DFT results

Measurements on CdTe (P63mc) find a band gap of 1.47 eV (film, UV-Vis absorption). HSE06@PBE predicts that the (101̄0) surface plane of wurtzite CdTe (t_film = 16.2 Å) has a calculated lowest direct bandgap of 1.702 eV. DFT-PBEsol predicts that CaMgF4 in P4/mmm (remark: doubtful: the cell and its end members may not have kept one structure) has an energy relative to the composition-weighted average of CaF₂ and MgF₂ in their Fm3̄m forms of 40.26 meV atom⁻¹. DFT-PBE predicts that neutral antisite Ni on the vanadium sublattice (Ni_{V}) in cubic NiVSi in F4̄3m (24-atom simulation cell) (remark: doubtful) has a DOS within ~0.4 eV of E_F of 0.874 states/eV per atom and a spin polarization near the Fermi level of 31.52 %. Measurements on SiC (phase not stated) find a mean surface energy of 2.8 J/m² (ceramic). DFT-PBEsol gives the (100) surface plane of orthorhombic SiC in Pmma (t_film = 4.5 Å) a γ_surf of 1.9 J/m². DFT-PBE gives tetragonal SnRh₂Ir in I4/mmm (remark: doubtful: it includes the strain energy of another functional's geometry) an E_form of -0.1 eV per atom. DFT-PBE predicts that trigonal Ga₃NPAs in P3m1 has a cell parameter a of 3.743 Å and a unit cell dimension c of 9.232 Å. DFT-r2SCAN gives a neutral Ga monovacancy (V_{Ga}) in trigonal GaIn₃N₃As in P3m1 (32-atom simulation cell) a mean outward NN displacement Δr around the defect of 0.292 Å and a maximum change in position of a host atom of 0.626 Å. DFT-PBEsol gives the (010) surface of RuVO4 in P21/c (7.2 Å film) an E_vac − E_F of 5.4 eV. DFT-PBEsol predicts that the (101̄0) surface plane of merenskyite (PdTe₂) (t_film = 14.1 Å) has a DOS within ~0.2 eV of E_F of 0.394 states/eV per atom. DFT (LDA) gives Ni-site Fe (Fe_{Ni}) (site 2 of 2) in tetragonal Zn₅AgNi₄ in P4/mmm (25% Fe-doped) a DOS within ~0.4 eV of E_F of 0.460 states/eV per atom, a spin polarization near the Fermi level of -21.44 %, a net spin magnetic moment per cell of 2.277 μB and a maximum local spin moment of 2.493 μB. RPBE predicts that the (110) surface plane of tetragonal Ru₂NbTi in P4/mmm (t_film = 4.3 Å) (remark: doubtful: it includes the strain energy of another functional's geometry) has a γ_surf of 2.1 J/m². DFT-PBE predicts that the (101̄0) surface plane of InN (t_film = 6.1 Å) (remark: doubtful: it includes the strain energy of another functional's geometry) has a γ_surf of 1.2 J/m².